DFT results

B6Y [Pm-3m, no. 221] | DFT (LDA) | density of states within about 0.4 eV of the Fermi level: 0.122 states/eV per atom
O5Ta2 [Pmmn, no. 59], substitutional Cr on the Ta site (Cr_Ta), 25% Cr-doped | DFT (PBEsol) (remark: doubtful: differences from other cells or methods may come from unequal k-meshes, smearings or other settings) | largest spin moment on one atom: 0.795 μB
CoFeNi [P4/mmm, no. 123] | DFT (r2SCAN) | net magnetic moment: 1.8 μB/atom; vs experiment: Fe0.333Co0.333Ni0.333 (alloy, Fm-3m): saturation moment per atom 1.702 μB (5 K, SQUID magnetometry)
CrN2Nb2Ta(100) slab [P4/nmm, no. 129], film thickness 6.1 Å | DFT (PBEsol) | density of states within about 0.2 eV of the Fermi level: 0.780 states/eV per atom
DyTl3 [Pm-3m, no. 221], substitutional Zn on the Tl site (Zn_Tl), site fraction 1/24 | DFT (PBEsol) | lattice constant a: 4.677 Å | mean distance from the doped site to its 12 nearest neighbours: 3.252 Å | change in volume per atom: -0.981 %
Co2CuSn2 [Pmma, no. 51], substitutional Al on the Sn site (Al_Sn) (6-fold site), 25% Al-doped | BLYP | density of states within about 0.4 eV of the Fermi level: 0.741 states/eV per atom | spin polarisation near the Fermi level: -9.54 % | net spin moment of the cell: 1.027 μB | largest spin moment on one atom: 0.328 μB
AlI4Na [I-4, no. 82], substitutional Si on the Al site (Si_Al), site fraction 1/8 | DFT (PBEsol) | substitution energy: 2.5 eV
AgBiSn2(100) slab [P21/m, no. 11], film thickness 7.9 Å | WC | work function: 4.1 eV
Gd2InPd2 [P4/mbm, no. 127] | PET-OMat-S (machine-learned potential) | volume: 23 Å³/atom
BaMgSi [Pnma] | DFT (r2SCAN) | calculated band gap: 0.3 eV
PbSeTeZn, substitutional In on the Pb site (In_Pb) in a sheet, site fraction 1/9 | DFT (PBEsol) (remark: doubtful) | work function: 5.3 eV
BaTiO3 [C2221], Pt substituting for Ti (site 1 of 2), 1 in 6 | SevenNet-0 (machine-learned potential) | substitution energy: 7.8 eV
Ca2KRbSb2 [P4mm, no. 99] | DFT (r2SCAN) | volume: 40 Å³/atom
Mn2Zn5(001) slab [C2/c, no. 15], film thickness 10.2 Å | PET-OMat-S (machine-learned potential) (remark: not the ground state) | surface energy: 1.3 J/m2
Ag4Te4Ti [I-42m, no. 121], substitutional Hf on the Ti site (Hf_Ti), site fraction 1/4 | PET-MAD-S 1.6 (machine-learned potential) | substitution energy: -0.2 eV
ordered Mg0.75Zn0.25O(100) slab [P4/nmm, no. 129], film thickness 6.0 Å | DFT (PBEsol) | electron affinity: 3.3 eV
BaLi2O2 [P-3m1, no. 164] | DFT (PBEsol) | volume: 14 Å³/atom
Ag3BrI2(010) slab [Imm2, no. 44], film thickness 13.5 Å | DFT (r2SCAN) | electron affinity: 4.2 eV
F6FrMnRb(110) slab [F-43m, no. 216], film thickness 6.3 Å | HISS | calculated band gap: 6.8 eV
AlCr(110) slab [P4/nmm, no. 129], film thickness 12.6 Å | HSEsol | density of states within about 0.2 eV of the Fermi level: 0.382 states/eV per atom
Ag3Cs4LiTe8Ti2 [C2, no. 5] | DFT (PBEsol) | volume: 35 Å³/atom
BaScAu [P4/nmm], (100) surface, 9.6 Å film | BEEF-vdW (remark: doubtful: it includes the strain energy of another functional's geometry) | surface energy: 0.7 J/m2
AgAlSe2(11-20) slab [P3m1, no. 156], film thickness 7.4 Å | PBEsol+D3 (remark: doubtful: it includes the strain energy of another functional's geometry) | surface energy: 0.4 J/m2
LiScRhSb [F-43m], Ru substituting for Rh, 1 in 8 | DFT (r2SCAN) | substitution energy: 1.2 eV
BaLi2Mg2Si2(10-10) slab [R-3m, no. 166], film thickness 5.2 Å | DFT (PBEsol) | surface energy: 0.9 J/m2
BaC2F2O6Pb2 [R-3m, no. 166] | DD-r²SCANH | calculated widest gap near the Fermi level: 6.710 eV | calculated gap between filled and empty levels: 6.710 eV
ordered HfS0.5Se1.5 [Pmn21, no. 31], two-dimensional structure, 1L | HSE06+D3 | calculated smallest direct gap: 1.443 eV | hole mass (harmonic mean over directions): 0.204 m_e; vs experiment: bulk HfS0.5Se1.5 (alloy, P-3m1): band gap 1.35 eV (300 K, optical absorption edge)
Cu2O [Pn-3m, no. 224], substitutional Rh on the Cu site (Rh_Cu), site fraction 1/16 | PET-OMAD-S+D3(BJ) (machine-learned potential) | substitution energy: 1.0 eV
Ga12Mn(001) slab [Im-3, no. 204], film thickness 11.2 Å | hybrid DFT (HSE06) (remark: doubtful: it includes the strain energy of another functional's geometry) | surface energy: 0.5 J/m2
Br6Li2MnTl [P-1, no. 2], neutral vacancy on the Br sublattice (V_Br) (site 2 of 3), supercell size: 30 atoms | PBEsol+DMFT | largest lasting moment of a d shell in the paramagnet: 4.794 μB | largest instantaneous moment of a d shell: 4.814 μB
NScZr [P3m1, no. 156], substitutional C on the N site (C_N), site fraction 1/9 | hybrid DFT (HSE06) | substitution energy: 1.9 eV
Al2GdSi2 [P-3m1, no. 164], substitutional Y on the Gd site (Y_Gd), site fraction 1/6 | hybrid DFT (HSE06) | density of states within about 0.4 eV of the Fermi level: 0.269 states/eV per atom | spin polarisation near the Fermi level: 7.49 % | net spin moment of the cell: 36.01 μB | largest spin moment on one atom: 7.141 μB